crystal & space group & case & method & remark & formation energy [eV/atom] & measured \\
\hline
NaBiS2 & R-3m & - & r2SCAN meta-GGA & doubtful: it includes the strain energy of another functional's geometry & -0.9 & - \\
orthorhombic potassium sulfide (K2S3) & #62 & - & DFT-LDA & - & -1.0 & K2S3 (orthorhombic, Cmc21): formation enthalpy -0.983 eV/atom \\
trigonal Sn3SiGe4 & #156 & - & DFT (PBEsol) & doubtful: it includes the strain energy of another functional's geometry & 0.1 & - \\
cristobalite-like BPO4 & - & - & DFT-LDA & - & -2.6 & - \\
orthorhombic ruthenium vanadium oxide (RuVO4) & #65 & - & AM05 & doubtful: it includes the strain energy of another functional's geometry & -1.9 & - \\
GeBiSbTe4 & I-4m2 & - & DFT (PBE) & - & 0.0 & - \\
monoclinic Pt2Ni2GeSi3 & #6 & - & WC & doubtful: it includes the strain energy of another functional's geometry & -0.6 & - \\
rhombohedral indium scandium oxide (InScO3) & #161 & - & DFT-LDA & doubtful: it includes the strain energy of another functional's geometry & -2.8 & - \\
tetragonal vanadium tungsten oxide (VWO5) & #107 & - & r2SCAN meta-GGA & - & -2.2 & - \\
tetragonal potassium scandium hafnium oxide (KScHf2O6) & #121 & - & DFT (PBE) & doubtful: it includes the strain energy of another functional's geometry & -3.0 & - \\
tetragonal Co-Ru-Ta compound CoRuTa4 & #123 & - & DFT (PBEsol) & - & 0.3 & - \\
trigonal CuBiPCl & #156 & - & MACE-MPA-0+D3(BJ) (machine-learned potential) & doubtful: it relaxed to a cell whose proportions differ from the given one's by over 8% & -0.3 & - \\
tetragonal lanthanum yttrium gallium oxide (LaYGa2O6) & #123 & - & SevenNet-0 (machine-learned potential) & - & -2.6 & - \\
tetragonal indium gallium aluminum antimonide (InGaAl2Sb4) & #115 & - & DFT-LDA & - & -0.2 & - \\
hexagonal tungsten molybdenum sulfide (WMoS4) & #187 & - & PBE+D3(BJ) & - & -1.0 & - \\
monoclinic Cd4SSeTe2 & #6 & - & DFT (PBEsol) & - & -0.5 & - \\
rhombohedral C5SiN8 & #166 & - & PET-OMat-S (machine-learned potential) & - & 0.9 & - \\
orthorhombic niobium vanadium oxide (NbV3O8) & #71 & - & PW91 & doubtful: it includes the strain energy of another functional's geometry & -2.5 & - \\
orthorhombic cadmium zinc telluride (Cd4ZnTe5) & #44 & - & DFT (PBE) & - & -0.5 & - \\
tetragonal Ti-Pd-Zn compound TiPd2Zn & #123 & - & DFT (PBE) & - & -0.5 & - \\
cubic nickel antimonide (NiSb) & #216 & - & DFT (PBE) & - & 0.2 & NiSb (P63/mmc): formation enthalpy -70.6 kJ/mol (give or take 0.019, at 298 K, by direct synthesis calorimetry) \\
rhombohedral sodium tin oxide (Na2Sn2O3) & #166 & - & DFT-LDA & - & -1.6 & - \\
monoclinic manganese mercury oxide (Mn4HgO8) & #12 & - & DFT (PBE) & - & -1.5 & - \\
Cu3Au-type Pt3Zn & - & - & PW91 & - & -0.3 & - \\
orthorhombic W-Co compound W7Co & #65 & - & DFT (PBEsol) & - & 0.1 & - \\
B2NAs & Cmm2 & - & optB88-vdW & - & 0.0 & - \\
monoclinic palladium nickel silicide (PdNiSi2) & #6 & - & MACE-MPA-0 (machine-learned potential) & - & -0.5 & - \\
γ-LiAlO2 & - & - & SevenNet-0+D3(BJ) (machine-learned potential) & - & -2.8 & formation enthalpy -1188.7 kJ/mol (γ, 298.15 K, solution calorimetry) \\
tantalum tungsten selenide (TaWSe4) & - & isolated sheet & DFT (PBE) & - & -0.7 & - \\
B1 TlCl & - & - & PET-MAD-S 1.6 (machine-learned potential) & - & -1.2 & TlCl (Pm-3m): formation enthalpy -1.062 eV/atom (298 K) \\
monoclinic AlBAs2 & #8 & - & DFT (PBEsol) & - & 0.1 & - \\
monoclinic tantalum molybdenum sulfide (TaMoS4) & #6 & - & optB88-vdW & - & -1.2 & - \\